DFT results

We ran PBEsol on Y2O2Se (space group I4/mmm) (at 6 GPa) and found that its change in volume is -5.759 %.
When hexagonal AgCuGa$_2$O$_4$ (silver copper gallium oxide) (space group P-6m2, #187) (in the unit cell of InCuGa$_2$O$_4$) is calculated with PBEsol, the mean distance to the nearest neighbour is 1.981 Å and the mean distance from the Ag site to its 2 nearest neighbours is 2.150 Å.
When rhombohedral Cd$_2$Zn$_3$S$_4$Se (space group R3m, #160) is calculated with r2SCAN, the volume is 22 Å³/atom.
We ran PBE on rhombohedral lithium aluminate (space group R-3m, #166) and found that its volume is 10 Å³/atom. As measured, LiAlO2 (P41212) has a volume of 10.43 Å³/atom (345 K, diffraction).
When AlBN2 (space group P3m1) (-0.8% biaxial strain in the (0001) plane) is calculated with SCAN, the volume is 8 Å³/atom.
When FePtNi2 (space group Pmmm) is calculated with WC, the density of states within about 0.2 eV of the Fermi level is 1.067 states/eV per atom, the mean Fermi velocity is 2.650 10⁵ m/s, the spin polarisation near the Fermi level is -53.47 % and the largest spin moment on one atom is 2.849 μB.
We ran HSEsol on Mn2SeTe (space group C222) and found that its theoretical band gap is 2.3 eV. Experiment gives Mn2SeTe (alloy, P63mc) a band gap of 2.7 eV (film, UV-visible optical transmission).
When a 2D form of Zr$_2$P$_2$ClBr (under an in-plane biaxial strain of -1%) is calculated with r2SCAN (remark: doubtful), the work function is 3.9 eV.